Compound  Symmetry  System  expt.  Theory  V/N [Å³ per atom]
AgCuGa3Ni3  Pmm2  -  -  DFT-PBEsol  13
MoTa6W5  Immm  -  -  HISS  17
perovskite NNbO2Sr  -  -  -  PET-MAD-S 1.6 (machine-learned potential)  13
F6NiSr2  Cmce  -  -  SevenNet-0 (machine-learned potential)  16
La2Pd9Sr  R-3m  at 8 GPa  -  DFT-PBEsol  18
titanium diselenide  P6_3/mmc  -  TiSe2 (P-3m1): volume = 21.60 Å³/atom (diffraction)  r²SCAN+rVV10  23
C2Si7Sn  Cm  ε_biax = -0.8% in the (001) plane  -  MACE-MPA-0 (machine-learned potential)  17
C6H2Al2Cl2O4  P-1  -  -  r²SCAN+D3(BJ)  12